Formula & Space group & Case & Functional & Remark & ΔH$_f$ [eV per atom] & lab value \\
\hline
Cd$_2$Zn$_3$S$_3$Se$_2$ & R3m & - & DFT-PBEsol & - & -0.66 & - \\
ordered GeSe$_{0.5}$Te$_{0.5}$ & P4/mmm & - & DFT-r2SCAN & - & -0.03 & - \\
SnPb$_3$S$_4$ (tin lead sulfide) & Pm & - & DFT (LDA) & - & -0.67 & - \\
HfGeSi$_2$O$_8$ & C2 & - & DFT-PBEsol & - & -2.67 & - \\
ZrGeSi$_2$O$_8$ & Cmm2 & - & DFT-r2SCAN & doubtful: it includes the strain energy of another functional's geometry & -2.71 & - \\
ordered PbS$_{0.5}$Se$_{0.5}$ & R-3m & - & PET-OMat-S (machine-learned potential) & - & -0.56 & - \\
In4GaAlAs6 & Cm & - & rSCAN & doubtful: it includes the strain energy of another functional's geometry & -0.42 & - \\
BaMnP$_2$O$_8$ & P-3m1 & - & PBE+U & - & -2.70 & - \\
w-BN & - & - & PBEsol+D3(BJ) & - & -1.43 & formation enthalpy = -263.2 kJ/mol (powder, 298.15 K, fluorine bomb calorimetry) \\
Hf$_2$TaC$_3$ (hafnium tantalum carbide) & I4/mmm & - & WC & - & -0.97 & - \\
AlTiGeN & P-6m2 & - & DFT-r2SCAN & doubtful: it includes the strain energy of another functional's geometry & -0.43 & - \\
Mn2CoO3 & P-3m1 & - & DFT-r2SCAN & doubtful: it includes the strain energy of another functional's geometry & -1.55 & - \\
Hf-Ag compound HfAg$_3$ & P6$_3$/mmc & - & PET-OMat-S (machine-learned potential) & - & 0.13 & - \\
SrTi2HfO6 & R32 & - & SevenNet-l3i5 (machine-learned potential) & - & -2.94 & - \\
Nb$_2$RuNiSi$_2$ (niobium ruthenium nickel silicide) & R-3m & - & MACE-MPA-0 (machine-learned potential) & - & -0.14 & - \\
ordered Sn$_{0.25}$Si$_{0.75}$O$_2$ & Fmm2 & - & DFT-r2SCAN & - & -2.60 & - \\
ordered W$_{0.5}$Mo$_{0.5}$Co$_3$ & P4/mmm & - & SevenNet-0 (machine-learned potential) & - & -0.12 & - \\
K$_3$Cl$_2$Br & P-3m1 & - & DFT-PBE & - & -1.85 & - \\
InWO$_3$ (indium tungsten oxide) & Pm-3m & initial space group R-3c & DFT-PBEsol & - & -1.62 & - \\
SrPbCrNbO$_6$ & F-43m & - & DFT-PBE & - & -2.34 & - \\
La$_2$Y$_2$N$_3$F$_3$ & Pm & - & SevenNet-0 (machine-learned potential) & - & -2.47 & - \\
ordered Cs$_{0.5}$Rb$_{0.5}$F & P4/mmm & - & PBE+D3 & - & -2.95 & - \\
Zr-Cu-Hg compound ZrCu$_2$Hg & Fm-3m & - & DFT (LDA) & doubtful: it includes the strain energy of another functional's geometry & -0.19 & - \\
PtTe2 & P-3m1 & - & PBE+D3(BJ) & - & -0.40 & formation enthalpy = -81 kJ/mol (powder, 298.15 K, calorimetry) \\
CaHfMn$_4$Si$_4$ (calcium hafnium manganese silicide) & C2/m & - & DFT-r2SCAN & doubtful: it includes the strain energy of another functional's geometry & -0.45 & - \\
ordered Ga$_{0.5}$Al$_{0.5}$N & Cm & Cm configuration, 56% heteroatomic pairs & PBEsol+D3(BJ) & doubtful: it includes the strain energy of another functional's geometry & -1.04 & - \\
CuSi$_4$ (copper silicide) & Ccce & - & DFT-PBEsol & - & 0.18 & - \\
YCo4Si & P-6m2 & - & PBE+D2 & doubtful: it includes the strain energy of another functional's geometry & -0.33 & - \\
Ru3Rh & P-6m2 & - & DFT-r2SCAN & - & 0.00 & - \\
Au-Bi-In compound AuBiIn & F-43m & - & DFT-PBEsol & - & -0.09 & - \\
BeZn$_5$S$_5$Te & P3m1 & - & PW91 & doubtful: it includes the strain energy of another functional's geometry & -0.78 & - \\
Cu2ZnPbS4 & Pmn21 & - & WC & doubtful: it includes the strain energy of another functional's geometry & -0.38 & - \\